{"formula": "Ca₂CuZn₂P₃", "sg": "P6₃/mmc, #194", "xc": "r2SCAN", "volume per atom [Å^3/atom]": 18.7, "observed": "volume 19.04 Å³/atom (diffraction)"}